First-principles data

Crystal & Space group & System & experimental value & Theory & Remark & Result \\
\hline
TiVAs (titanium vanadium arsenide) & P$\bar{6}$2m, no. 189 & - & - & r2SCAN meta-GGA & - & electronic DOS in a window of about ±0.2 eV centered on the Fermi energy 0.284 states/eV per atom; spin polarisation of the electronic states near the Fermi level -15.18 %; highest spin moment of any atom 1.528 Bohr magnetons \\
Zr-Pt-Ga compound Zr$_{3}$PtGa$_{5}$ & P$\bar{6}$2m, no. 189 & - & - & AM05 & - & electronic DOS in a window of about ±0.2 eV centered on the Fermi energy 0.550 states/eV per atom \\
scandium digermanide & Cmcm, no. 63 & - & - & rev-vdW-DF2 & - & electronic DOS in a window of about ±0.2 eV centered on the Fermi energy 0.406 states/eV per atom \\
Ba$_{3}$BiAs$_{4}$ (barium bismuth arsenide) & Immm, no. 71 & +2.25% uniaxial strain along [001], other dimensions held & - & rVV10 & doubtful & electronic DOS in a window of about ±0.2 eV centered on the Fermi energy 0.412 states/eV per atom \\
Y3Ru2Zn4 & C2/m & - & - & r2SCAN meta-GGA & - & electronic DOS in a window of about ±0.2 eV centered on the Fermi energy 0.568 states/eV per atom \\
TaNbSi$_{3}$C$_{5}$ & P3m1, no. 156 & +2% uniaxial strain along [1-100] & - & DFT (PBEsol) & - & electronic DOS in a window of about ±0.2 eV centered on the Fermi energy 0.331 states/eV per atom; E$_{strained}$ − E$_{unstrained}$ 4.954 meV per atom; applied uniaxial stress (σ > 0 for tension) 6.841 GPa \\
FePtO$_{3}$ (iron platinum oxide) & Cmmm, no. 65 & - & - & WC & - & electronic DOS in a window of about ±0.2 eV centered on the Fermi energy 0.590 states/eV per atom; spin polarisation of the electronic states near the Fermi level -90.68 %; highest spin moment of any atom 3.738 Bohr magnetons \\
zirconium disilicide & P6$_{4}$22, no. 181 & - & - & HSE06 hybrid DFT & - & electronic DOS in a window of about ±0.2 eV centered on the Fermi energy 0.312 states/eV per atom \\
Sc2Ti3N4 & P-3m1 & - & - & DFT (PBEsol) & - & electronic DOS in a window of about ±0.2 eV centered on the Fermi energy 0.462 states/eV per atom \\
Sr2MgHgAs4 & I-4m2 & - & - & AM05 & - & electronic DOS in a window of about ±0.2 eV centered on the Fermi energy 0.176 states/eV per atom \\
ScTaFeGe2 & C2/m & - & - & DFT (PBEsol) & - & electronic DOS in a window of about ±0.2 eV centered on the Fermi energy 0.464 states/eV per atom; Hill shear modulus 83.21 GPa; VRH Young's modulus 213.6 GPa; ν$_{H}$ 0.283; longitudinal sound speed in the polycrystalline material 5.468 km/s; aggregate shear-wave velocity V$_{S}$ 3.006 km/s \\
Ir3GaGe2 & P6/mmm & on the lattice of Co3GaGe2 & - & HSE06 hybrid DFT & - & electronic DOS in a window of about ±0.2 eV centered on the Fermi energy 0.282 states/eV per atom \\
Hf$_{2}$Pd$_{2}$SiGe$_{3}$ & Amm2, no. 38 & - & - & DFT (PBEsol) & - & electronic DOS in a window of about ±0.2 eV centered on the Fermi energy 0.368 states/eV per atom \\
CaFeSi$_{2}$ (calcium iron silicide) & Cmcm, no. 63 & at 7.5 GPa & - & r2SCAN meta-GGA & - & electronic DOS in a window of about ±0.2 eV centered on the Fermi energy 0.583 states/eV per atom; highest spin moment of any atom 1.556 Bohr magnetons \\
Ca-Co-Ni-Ga compound CaCoNiGa$_{2}$ & P4$_{2}$/mmc, no. 131 & - & - & WC & - & electronic DOS in a window of about ±0.2 eV centered on the Fermi energy 0.552 states/eV per atom \\
TiSnS$_{2}$Se$_{2}$ & C2/m, no. 12 & -0.8% biaxial strain in the (100) plane & - & HSE06 hybrid DFT & - & electronic DOS in a window of about ±0.2 eV centered on the Fermi energy 0.104 states/eV per atom \\
Co-Ag-Cu compound CoAg$_{2}$Cu & P4/mmm, no. 123 & - & - & r2SCAN meta-GGA & - & electronic DOS in a window of about ±0.2 eV centered on the Fermi energy 0.380 states/eV per atom; highest spin moment of any atom 2.075 Bohr magnetons \\
MoWCu2Rh2 & #44 & - & - & TM & - & electronic DOS in a window of about ±0.2 eV centered on the Fermi energy 1.030 states/eV per atom \\
Zr-Pd-Bi compound ZrPd$_{6}$Bi & P4/mmm, no. 123 & - & - & WC & - & electronic DOS in a window of about ±0.2 eV centered on the Fermi energy 0.435 states/eV per atom \\
VHf$_{2}$SeS$_{5}$ & Cm, no. 8 & at 2 GPa & - & r2SCAN+rVV10 & - & electronic DOS in a window of about ±0.2 eV centered on the Fermi energy 0.236 states/eV per atom; spin polarisation of the electronic states near the Fermi level 88.99 %; highest spin moment of any atom 1.206 Bohr magnetons \\
MnAs$_{2}$Se$_{2}$ & P$\bar{3}$m1, no. 164 & - & - & HSE06 hybrid DFT & - & electronic DOS in a window of about ±0.2 eV centered on the Fermi energy 0.300 states/eV per atom; highest spin moment of any atom 3.513 Bohr magnetons \\
Ti-Co-Al compound TiCo$_{4}$Al$_{3}$ & P4/mmm, no. 123 & - & - & vdW-DF3-opt1 & - & electronic DOS in a window of about ±0.2 eV centered on the Fermi energy 0.617 states/eV per atom \\
SmMgPO & R-3m & - & - & r2SCAN meta-GGA & - & electronic DOS in a window of about ±0.2 eV centered on the Fermi energy 0.521 states/eV per atom; spin polarisation of the electronic states near the Fermi level 95.92 %; highest spin moment of any atom 4.921 Bohr magnetons \\
tetragonal SRO & I4/mcm, no. 140 & -1.2% biaxial strain in the (100) plane & unstrained SrRuO3 (Pnma): ordered moment = 1.4 μB (for Ru, neutron powder diffraction) & r2SCAN meta-GGA & - & electronic DOS in a window of about ±0.2 eV centered on the Fermi energy 0.241 states/eV per atom; spin polarisation of the electronic states near the Fermi level -90.71 %; highest spin moment of any atom 1.420 Bohr magnetons; E$_{strained}$ − E$_{unstrained}$ 3.761 meV per atom; mean biaxial stress (tension positive) -3.938 GPa \\